Calculated properties

PET-OMat-S (machine-learned potential) predicts that ZnS (P63mc) (started as P63mc (form 1)) has a volume of 20.2 Å³ per atom. Experimentally, ZnS (16-layer polytype, P63mc) has a volume of 19.78 Å³/atom (diffraction).
GGA-PBEsol predicts that trigonal YInO3 (P3m1, No. 156) (in the LaYO3 lattice) (remark: doubtful) has a static dielectric constant of 112.4. Experiment gives unstrained YInO3 (P63cm) a static permittivity of 10 (295 K, impedance spectroscopy).
PET-MAD-S 1.6+D3(BJ) (machine-learned potential) predicts that trigonal selenium (+3% [11-20] uniaxial strain) (remark: doubtful: it relaxed to a cell whose proportions differ from the given one's by over 8%) has a volume of 27.8 Å³ per atom. Experimentally, unstrained Se (P3221) has a volume of 27.10 Å³/atom (diffraction).
PET-OMat-S (machine-learned potential) gives Ti3C2Si MAX phase (+1% [1-100] uniaxial strain) a volume of 12.2 Å³ per atom. Experimentally, unstrained Ti3C2Si (P63/mmc) has a volume of 11.96 Å³/atom (diffraction).
GFN1-xTB (tight binding) predicts that SbGa4P3As2 (R3m) has a volume of 24.0 Å³ per atom.
MACE-MPA-0 (machine-learned potential) predicts that tetragonal ordered Sn0.2Ge0.8O (I4/mmm, No. 139) (remark: doubtful: it relaxed to a cell whose proportions differ from the given one's by over 8%) has a lowest optical phonon at the zone centre (negative if imaginary) of -211.2 cm⁻¹.
AM05 gives FeAs (Fm-3m) (remark: not the ground state) a density of states within about 0.2 eV of the Fermi level of 1.552 states/eV per atom, a mean Fermi velocity of 2.858 10⁵ m/s, a spin polarisation near the Fermi level of -64.61 % and a largest spin moment on one atom of 2.200 μB. In experiments on FeAs (MnP type), the ordered moment is 0.5 μB (for Fe, helical magnetic structure).
SCAN predicts that tetragonal Pd3Co3Mg2C2 (P-4m2, No. 115) (in the Mg2Co3Ni3C2 lattice) has a calculated band gap of 0.00 eV.
r²SCAN+D3(BJ) predicts that rhombohedral Zn2AsBr (R3m, No. 160) (remark: doubtful: it includes the strain energy of another functional's geometry) has a formation energy of -0.49 eV per atom.
PBE+U predicts that tetragonal VTiO4 (P-421m, No. 113) (+1.5% equibiaxial strain in (001)) has a largest spin moment on one atom of 0.998 μB.
GGA-PBEsol gives cubic cobalt diselenide (Pa-3, No. 205) (in the CoTe2 lattice) a spin polarisation near the Fermi level of 22.08 % and a largest spin moment on one atom of 1.040 μB.
GGA-PBEsol gives AlF3 (Pm-3m) a lattice constant a of 3.627 Å, a density of 2.924 g/cm³, a mean distance to the nearest neighbour of 1.813 Å, a shortest distance from F to its first shell of neighbours of 1.813 Å and a longest distance from F to its first shell of neighbours of 1.813 Å. Experimentally, AlF3 (R-3c) has a density of 3.07 g/cm³ (288 to 298 K).
r2SCAN meta-GGA predicts that tetragonal ordered Ba0.5Sr0.5Zr0.5Ti0.5O3 (P4/nmm, No. 129) has an energy relative to the F-43m order of -5.136 meV/atom.
GGA-PBEsol predicts that tetragonal ZrOTe (I-4m2, No. 119) has a formation energy of -1.16 eV per atom.
optB86b-vdW predicts that PdSe (P42/m) (remark: doubtful: it includes the strain energy of another functional's geometry) has a formation energy of -0.28 eV per atom.
r2SCAN meta-GGA predicts that orthorhombic VNiKF6 (Imma, No. 74) has a largest spin moment on one atom of 1.840 μB.
r2SCAN meta-GGA gives orthorhombic VTc2MnO8 (Cmcm, No. 63) a magnetic moment of 0.66 μB per atom.
PW91 predicts that rhombohedral HfLi8O6 (R-3, No. 148) (-2.4% equibiaxial strain in (11-20)) has a calculated band gap of 5.43 eV.
r²SCAN+rVV10 gives InGa3Se3S (P3m1) a hole mass (harmonic mean over directions) of 0.302 m_e.
GGA-PBE predicts that monoclinic ordered Sn0.5Si0.5O2 (P2, No. 3) (3 GPa) has a volume of 13.5 Å³ per atom.
rVV10 predicts that Hf3Se4Te2 (P3m1) has a volume of 27.6 Å³ per atom.
GGA-PBE predicts that monoclinic ordered Ta0.5Nb0.5 (P21/m, No. 11) has a formation energy of 0.00 eV per atom.
DFT-LDA predicts that NbHf2MoC4 (Cmm2) has a density of states within about 0.2 eV of the Fermi level of 0.690 states/eV per atom.
HSEsol predicts that a 2D slab of SnTiF8 has a calculated band gap of 6.04 eV.